Calculated properties

r2SCAN run on LuNiP (space group I41md) finished: cell volume per atom = 16 Å³ per atom
r2SCAN run on Pd3Se2S4 (space group P-1, No. 2) finished: cell volume per atom = 23 Å³ per atom
HSE06 run on lead hexafluorozirconate (space group P-6, No. 174) finished: cell volume per atom = 15 Å³ per atom
r2SCAN run on cerium palladium phosphide (CePdP) (space group P6_3/mmc, No. 194) finished: cell volume per atom = 20 Å³ per atom
r2SCAN run on sodium bismuth oxide (Na3BiO4) (space group P2/c, No. 13) finished: cell volume per atom = 13 Å³ per atom; vs experiment: volume = 13.08 Å³/atom (diffraction)
r2SCAN+U run on rubidium potassium iron fluoride (Rb3K3Fe2F12) (space group Ia-3d, No. 230) finished: cell volume per atom = 19 Å³ per atom
PBE run on sodium lanthanum antimonide (NaLa2Sb4) (space group P-4m2, No. 115) finished: cell volume per atom = 33 Å³ per atom
r2SCAN+rVV10 run on thallium strontium indium chloride (TlSr2InCl6) (space group Amm2, No. 38) finished: cell volume per atom = 30 Å³ per atom
r2SCAN run on TlAl(CO3)2 (space group R-3, No. 148) finished: cell volume per atom = 12 Å³ per atom
r2SCAN run on thallium neodymium sulfide (TlNdS2) (space group R-3m, No. 166) finished: cell volume per atom = 28 Å³ per atom
r2SCAN run on intermetallic Y3Ni2RuGa3 (space group P-62m, No. 189) finished: cell volume per atom = 18 Å³ per atom
PBE run on La2(CO3)3 (space group Amm2) finished: cell volume per atom = 16 Å³ per atom